Calculated properties

HSE06 predicts that K6FeF12 (space group R-3) has a maximum absolute local magnetic moment on Fe (atomic-sphere integration) of 4.14 μ_B and a maximum absolute local magnetic moment on F (atomic-sphere integration) of 0.48 μ_B. r2SCAN predicts that Ga₂Sc₅Si (space group I4/mcm) has a Curie temp. of 30 K. r2SCAN with hybrid band edges predicts that TiₓSi₁₋ₓO₂ (x = 0.7)/4H-SiC (remark: a learned potential made the glass; this method failed a lab check: barrier for electrons) has an electron injection barrier of 0.347 eV. r2SCAN gives Zn₂IrTi (space group P2₁/m) a magnitude of CQ(Ir) of 198 MHz and a highest Ir NQR frequency of 100 MHz. r2SCAN predicts that VRh2Zn (space group Fm-3m) has a Curie temp. of 131 K, a mean-field ordering temperature of 139 K, a θCW of 139 K and a magnon bandwidth of 56 meV. r2SCAN gives PtIr₂Mo₂B₅ (space group Imm2) a magnitude of CQ(Ir) of 255 MHz, a highest Ir NQR frequency of 140 MHz, an electric field gradient Vzz at Pt of 14.2 ×10²¹ V/m² and an EFG asymmetry (Pt) of 0.95. r2SCAN gives SrIr2Zn9 (space group I41/amd) a magnitude of CQ(Ir) of 295 MHz and a highest Ir NQR frequency of 157 MHz. r2SCAN predicts that RhCu₂TeO₆ (space group P-1) has a magnetization M of 0.10 μ_B/atom. r2SCAN+SOC predicts that Zn₃Au₄Cr (space group R-3m) has a chromium orbital moment m_orb for the [0.50 1 −0.09] spin direction of -0.038 μ_B and a chromium orbital moment m_orb for the [0.50 1 0.33] spin direction of -0.037 μ_B. r2SCAN+rVV10 gives InPSeS3 (space group P1) an rms displacement of Se along the a axis at 298 K of 0.105 Å, an RMS atomic displacement (Se, b axis, 298 K) of 0.130 Å, an rms displacement of Se along c at 298 K of 0.149 Å, an rms displacement of S along the a axis at 298 K of 0.121 Å, an RMS atomic displacement (S, b axis, 298 K) of 0.118 Å and an rms displacement of S along c at 298 K of 0.120 Å. r2SCAN+SOC gives CuPt₁₂Co₃ (space group P4/mmm) a mL(Cu) with spins along the c direction of -0.011 μ_B and a Cu orbital magnetic moment (spin quantization axis along a) of -0.005 μ_B. r2SCAN predicts that PdBi₂CaO₆ (space group R3) has an rms displacement of Ca along c at 298 K of 0.083 Å, an rms displacement of Ca perpendicular to c at 298 K of 0.084 Å, an rms displacement of Bi along c at 298 K of 0.084 Å, an rms displacement of Bi perpendicular to c at 298 K of 0.091 Å, an rms displacement of Pd along c at 298 K of 0.070 Å and an rms displacement of Pd perpendicular to c at 298 K of 0.067 Å. r2SCAN+rVV10 gives HgCaKCl₅ (space group C2/c) an electric field gradient Vzz at Hg of -10.5 ×10²¹ V/m², an EFG asymmetry (Hg) of 0.86, a magnitude of CQ(Hg) of 98.1 MHz and a highest Hg NQR frequency of 54.8 MHz. r2SCAN predicts that Al₄MgS₇ (space group Pmn2₁) (remark: signs depend on the cell's orientation) has a linear EO (Pockels) coefficient r23 of 0.61 pm/V, a linear EO (Pockels) coefficient r33 of -0.60 pm/V, a linear EO (Pockels) coefficient r13 of -0.36 pm/V, a linear EO (Pockels) coefficient r51 of -0.32 pm/V and a linear EO (Pockels) coefficient r42 of -0.27 pm/V. r2SCAN predicts that IrInLaO₆ (space group P-31c) has an electric field gradient Vzz at Ir of 0.94 ×10²¹ V/m², an EFG asymmetry (Ir) of 1, a magnitude of CQ(Ir) of 18.5 MHz and a highest Ir NQR frequency of 10.7 MHz. r2SCAN predicts that RuY₂Si₂ (space group C2/m) has a mean-field ordering temperature of 78 K. HSE06 gives antisite nitrogen on the oxygen site in Al₃NO₃ glass (remark: this method missed its lab check in oxides; a learned potential made the glass) a standard deviation of the site distribution of vertical levels for the 0 to -1 transition, referenced to the valence band top of 0.38 eV and a standard deviation of the site distribution of vertical levels for the -1 to 0 transition, referenced to the valence band top of 0.29 eV. G₀W₀@r2SCAN, plus r2SCAN's shift by spin-orbit coupling predicts that CuBaSF (space group P4/nmm) (r2SCAN-optimized structure) has a calculated min. direct gap of 3.13 eV. As measured, it has a band gap of 3.2 eV (P4/nmm, 298 K, bulk, undoped). r2SCAN+SOC gives RhCoCr₂ (space group Pmmm) a chromium orbital moment m_orb for the [1 0 −0.20] spin direction of -0.002 μ_B and a Cr orbital moment for magnetization along the b axis of -0.005 μ_B. HSE06 predicts that La₅S₈ (space group I-4) has a maximum absolute local magnetic moment on S (atomic-sphere integration) of 0.36 μ_B. r2SCAN+SOC gives Fe₈MnLa₃ (space group R3m) a magnetocrystalline anisotropy K of 0.41 MJ/m³, a MCA energy of 0.057 meV per magnetic atom, an anisotropy field of 0.82 T, a magnetic hardness parameter √(K/(μ₀M_s²)) of 0.57 and a theoretical (BH)_max of 319 kJ/m³. r2SCAN+SOC predicts that WFeO₄Cl (space group P4/nmm) has a magnetocrystalline anisotropy K of -1.04 MJ/m³. r2SCAN with HSE06 band edges predicts that LaSn3 on AlGaAs2(110) (remark: this method failed its lab check) has an n-type Schottky barrier height of 1.06 eV and a p-type Schottky barrier height of 0.68 eV. G₀W₀@PBE predicts that tetragonal PbTiO3 (space group P4mm) (on the r2SCAN structure) has a calculated min. direct gap of 4.12 eV. r2SCAN+SOC gives n-type carriers in BaB₁₂H₁₂ (space group P31c) a highest power factor normalised by the relaxation time at room temperature of 8.0 ×10¹⁰ W/(m K² s), a highest power factor normalised by the relaxation time at 600 K of 15 ×10¹⁰ W/(m K² s) and a highest power factor normalised by the relaxation time at 900 K of 19 ×10¹⁰ W/(m K² s). r2SCAN+SOC gives Fe₈CrSc₃ (space group R3m) a magnetocrystalline anisotropy K of 0.36 MJ/m³, a MCA energy of 0.043 meV per magnetic atom, an anisotropy field of 1.1 T, a magnetic hardness parameter √(K/(μ₀M_s²)) of 0.80 and a theoretical (BH)_max of 142 kJ/m³. r2SCAN predicts that hexagonal InGaO3 (space group P63/mmc) has a V(300 K) of 11.61 Å3/atom, a theoretical density at a temperature of 300 K of 6.65 g/cm³, a static bulk modulus B0 of 198 GPa, a bulk modulus at 0 K of 192 GPa, a bulk modulus at room temperature of 191 GPa and a Cp at room temperature of 97.0 J/(mol K). Experiment gives it a volume of 11.42 Å³/atom (diffraction). r2SCAN gives the NbN/GaSb (100) interface a γ_int of 0.97 J/m2. r2SCAN predicts that GaInIrCa (space group Cmc2₁) has an electric field gradient Vzz at Ir of 9.55 ×10²¹ V/m² and an EFG asymmetry (Ir) of 0.17. r2SCAN+rVV10 with HSE06 band edges gives a Mo₅Si₃ (100) (I4/mcm) contact to ZnAl₂S₄ (100) (Fd-3m) (remark: this method failed a lab check: a barrier's change between two metals on one substrate) an n-type Schottky barrier height of 1.14 eV and a p-type Schottky barrier height of 2.27 eV. r2SCAN+rVV10 with HSE06 band edges predicts that a boron self-interstitial in Tl₃BSe₃ (space group P2₁/m) (remark: further charges may be stable) has a number of unpaired electrons (q = +3) of 0.00. r2SCAN with HSE06 band edges predicts that a barium self-interstitial in Ba₂NH (space group R-3m) has a ZPL for capture of a valence-band hole (initial charge state +1) of 1.45 eV, a lattice relaxation energy for hole capture by the +1 charge state of 0.38 eV, a mean phonon energy Eph for capture of a hole by the +1 charge state of 55 meV, a vertical emission energy for radiative hole capture by the +1 state of 1.08 eV and a FWHM at room temperature of the luminescence from hole capture by a centre of charge +1 of 0.38 eV.